Calculated properties

GGA-PBEsol gives Au$_{3}$Si (Pm$\bar{3}$m, #221) an average volume per atom of 16.7 Å³/atom.
GGA-PBEsol gives TiHfCN (I$\bar{4}$m2, #119) an average volume per atom of 10.8 Å³/atom.
optB86b-vdW gives V$_{3}$ZnC$_{2}$ (P6$_{3}$/mmc, #194) an average volume per atom of 10.9 Å³/atom.
r2SCAN+SOC predicts that Pt$_{2}$AlGaGe$_{2}$ (P$\bar{4}$m2, #115) has an average volume per atom of 17.5 Å³/atom.
MS1 predicts that BaSr (Pm-3m) has an average volume per atom of 62.4 Å³/atom.
r²SCAN predicts that MnN (manganese mononitride) (P$\bar{6}$2m, #189) has an average volume per atom of 9.5 Å³/atom.
r²SCAN predicts that CsNdS$_{2}$ (P6$_{3}$/mmc, #194) (at 1 GPa) has an average volume per atom of 30.5 Å³/atom.
r2SCAN+SOC gives MgTi$_{2}$C (R$\bar{3}$m, #166) an average volume per atom of 15.4 Å³/atom.
r²SCAN predicts that Ba$_{3}$RhO$_{6}$ (C2/m, #12) (remark: not the ground state) has an average volume per atom of 16.7 Å³/atom.
GGA-PBEsol gives AgAuSn (F$\bar{4}$3m, #216) an average volume per atom of 21.8 Å³/atom.
DFT-LDA predicts that LaYMn$_{2}$Ru$_{2}$P$_{4}$ (C222, #21) has an average volume per atom of 15.0 Å³/atom.
PET-OMAD-S (machine-learned potential) gives Mg$_{3}$Ca (Pm$\bar{3}$m, #221) an average volume per atom of 26.4 Å³/atom.
r²SCAN gives Mg$_{2}$ZnCdSe$_{4}$ (Cm, #8) an average volume per atom of 26.0 Å³/atom.
r2SCAN+D3(BJ)+SOC gives CdZnSeTe (P3m1) (-4.5% biaxial strain in the (0001) plane) an average volume per atom of 26.5 Å³/atom.
GGA-PBEsol gives Pt3Cu2 (R-3m) (at 16 GPa) an average volume per atom of 13.0 Å³/atom.
optB88-vdW gives HfZr$_{2}$Co$_{3}$Zn$_{3}$In$_{3}$ (Imm2, #44) (+1.5% biaxial strain in the (001) plane) an average volume per atom of 16.6 Å³/atom.
DFT-LDA gives Ta$_{3}$Ru (Fm$\bar{3}$m, #225) an average volume per atom of 15.9 Å³/atom.
r²SCAN predicts that KClF2 (C2/m) has an average volume per atom of 21.2 Å³/atom.
HSE gives Zn3CoN (P4/mmm) (remark: doubtful) an average volume per atom of 12.7 Å³/atom.
GGA-PBEsol predicts that In7NAs6 (R3m) has an average volume per atom of 26.3 Å³/atom.
GGA-PBEsol predicts that Ti3MoIr2 (Cmmm) (-0.5% biaxial strain in the (001) plane) has an average volume per atom of 14.6 Å³/atom.
vdW-DF2 predicts that Ba$_{4}$MgTe$_{5}$ (I4/mmm, #139) has an average volume per atom of 44.0 Å³/atom.
CHGNet 0.3.0+D3(BJ) (machine-learned potential) predicts that Ba$_{2}$WO$_{5}$ (Pnma, #62) (+3.6% uniaxial strain along [100]) has an average volume per atom of 15.9 Å³/atom.
PET-OMAD-S (machine-learned potential) gives PdInSn (F$\bar{4}$3m, #216) an average volume per atom of 21.7 Å³/atom.
PET-OMat-S (machine-learned potential) gives Mn2Sb (P4/nmm) (remark: not the ground state) an average volume per atom of 16.8 Å³/atom. In experiments on it, the volume is 18.17 Å³/atom (diffraction).
PET-OMat-S (machine-learned potential) gives CuAgZnSiSe$_{4}$ (I$\bar{4}$, #82) an average volume per atom of 23.3 Å³/atom.
GGA-PBEsol gives Zr$_{6}$InGa (Pm$\bar{3}$, #200) an average volume per atom of 20.9 Å³/atom.
DFT-LDA predicts that Nb$_{3}$Mo$_{5}$ (Cmmm, #65) has an average volume per atom of 15.9 Å³/atom.
GGA-PBEsol predicts that AgGaCl$_{4}$ (silver tetrachlorogallate) (I$\bar{4}$, #82) has an average volume per atom of 28.2 Å³/atom.
GGA-PBEsol gives WRu4Al3 (I4/mmm) (-1.5% uniaxial strain along [100]) an average volume per atom of 13.5 Å³/atom.
GFN1-xTB (tight binding) predicts that InAl$_{3}$As$_{4}$ (P$\bar{4}$3m, #215) has an average volume per atom of 22.6 Å³/atom.
r²SCAN gives rock-salt thorium nitride (Fm$\bar{3}$m, #225) an average volume per atom of 17.3 Å³/atom. Experimentally, it has a volume of 17.07 Å³/atom (diffraction).